Computed values

| Compound | Space group | Case | Method | Remark | Result | observed |
|---|---|---|---|---|---|---|
| TiFeCoGa | F-43m, no. 216 | - | r2SCAN meta-GGA | doubtful: the gap is so narrow that the bands may be crossed or inverted | calculated bandgap 0.06 eV | - |
| Lu₂C₃N₆ | C2/m, no. 12 | - | PET-OMAD-S (machine-learned potential) | - | volume 11.8 A^3/atom | Lu2C3N6 (R32): volume = 15.16 Å³/atom (293 K, diffraction) |
| rhombohedral Bi | R-3m | -0.8% biaxial strain in the (11-20) plane | HSE12 | - | volume 35.7 A^3/atom | unstrained Bi (R-3m): volume = 35.39 Å³/atom (diffraction) |
| Ti₅Pt₃ | Cmmm, no. 65 | - | PET-MAD-S 1.6 (machine-learned potential) | - | E_f -0.75 eV/atom | - |
| IrCu₂Al₃ | P-3m1, no. 164 | - | HSE03+SOC | - | volume 13.3 A^3/atom | - |
| NaMgPO₄ | I-4, no. 82 | at p = 20 GPa | r2SCAN meta-GGA | without LO-TO splitting | highest optical phonon frequency at Γ 1130 cm^-1 | - |
| h-BN | P6₃/mmc, no. 194 | - | HISS | - | calculated bandgap 6.24 eV | band gap = 6.4 eV (hexagonal, approximate) |
| Li2AlIrO4 | P2/m | +1% biaxial strain in the (100) plane | vdW-DF-cx | - | volume 9.2 A^3/atom | - |
| Ti4PN2S | P-6m2 | - | DFT-LDA | - | D(E) averaged from about 0.2 eV below to about 0.2 eV above EF 0.356 states/eV per atom | - |
| Mg7Se2Te5 | R3m | - | PET-MAD-S 1.6 (machine-learned potential) | without LO-TO splitting | highest optical phonon frequency at Γ 315 cm^-1 | - |
| Ca4IrRhAg2N2 | I4/mmm | - | MACE-MPA-0 (machine-learned potential) | - | E_f -0.54 eV/atom | - |
| HgScAu2Si2 | P-6m2 | - | r²SCAN+SOC | - | volume 18.3 A^3/atom | - |
| ScSb₃Se₃Te₃ | Pm, no. 6 | - | DFT-LDA | - | calculated direct gap Eg,dir 0.542 eV | - |
| CoPdNi₄ | Cmmm, no. 65 | - | BLYP | - | D(E) averaged from about 0.2 eV below to about 0.2 eV above EF 1.405 states/eV per atom; spin polarization ratio near the Fermi energy -80.05 %; highest spin moment of any atom 1.794 μB | - |
| Cd₃Mg₂Te₅ | Imm2, no. 44 | - | PET-OMat-S+D3(BJ) (machine-learned potential) | - | E_f -0.53 eV/atom | - |
| Mg₄SnSe₂Te₃ | R3m, no. 160 | (0001) biaxial strain, ε = +1% | r2SCAN meta-GGA | - | volume 25.6 A^3/atom | - |
| TlNbOBr₄ | C2, no. 5 | at p = 3 GPa | RS-DDH | - | calculated direct gap Eg,dir 2.058 eV | - |
| AsNO | Cc | - | GW (G0W0 from r²SCAN) | - | calculated direct gap Eg,dir 5.579 eV | - |
| Zn₂Y₂Cu₂As₃P | Cm, no. 8 | biaxially strained by +2% in the (001) plane, cell otherwise fixed | PET-OMAD-S (machine-learned potential) | - | wavenumber of the lowest-lying optical phonon at the Brillouin zone centre (negative if imaginary) 56.86 cm^-1 | - |
| Mg₅Se₄Te | R3m, no. 160 | - | DFT (PBEsol) | - | E_f -1.12 eV/atom | - |
| BaPbSn₂F₈ | Imm2, no. 44 | - | DFT (PBEsol) | - | mean electronic dielectric constant ε∞ 3.159; zero-frequency electronic refractive index (directional average) 1.777 | - |
| Hg₂GeTe₄ | I-4, no. 82 | - | HSE06 hybrid DFT | - | calculated bandgap 0.84 eV | band gap = 0.4 eV (polycrystal, Goldsmid-Sharp estimate from the measured Seebeck maximum) |
| Ni8AgAu | P2/m | - | BEEF-vdW | - | D(E) averaged from about 0.2 eV below to about 0.2 eV above EF 1.543 states/eV per atom; spin polarization ratio near the Fermi energy -77.15 %; highest spin moment of any atom 0.693 μB | - |
| NbMo | Cmmm, no. 65 | - | AM05 | - | D(E) averaged from about 0.2 eV below to about 0.2 eV above EF 0.633 states/eV per atom; Fermi velocity averaged over the Fermi surface 7.444 10⁵ m/s; free-carrier plasma energy averaged over all directions 8.070 eV; ρ0λ averaged over transport directions 6.500 10⁻¹⁶ Ω m² | - |